First-principles data

We ran PBE+D3(BJ) on WMo3Te8 [Pm] (at 4 GPa) and found that its volume per atom is 22.7 Å³ per atom.
We ran DFT (LDA) on Mg2AsBr [R3m, rhombohedral] and found that its volume per atom is 27.2 Å³ per atom.
We ran HSE06@PBE on Ga2AlSbAs2 [I-4m2, tetragonal] and found that its calculated lowest direct bandgap is 1.003 eV.
When Al2PAs [R3m, rhombohedral] is calculated with r²SCAN+D3(BJ), the effective mass of electrons is 0.32 m_0.
We ran hybrid DFT (HSE06) on HfTiO4 [I41/a] and found that its calculated lowest direct bandgap is 5.100 eV.
When cubic CsPbBr3 [Pm-3m] (at 4.5 GPa) is calculated with revPBE+SOC (remark: doubtful: the gap is so narrow that the bands may be inverted), the orientationally averaged effective hole mass (harmonic average) is 0.045 m_0. When CsPbBr3 (Pnma) at ambient pressure is measured, the hole mass is 0.24 m_e (single crystal, angle-resolved photoelectron spectroscopy).
We ran rev-vdW-DF2 on TiPtSe4 [P-3m1, trigonal] and found that its density of states N(E) averaged over approximately EF ± 0.4 eV is 0.326 states/eV per atom.
When rock salt GeSe is calculated with r²SCAN+rVV10, the aggregate compressional wave velocity VP is 4.793 km/s, the aggregate shear-wave velocity VS is 2.935 km/s and the Debye temperature from elastic constants is 344.6 K.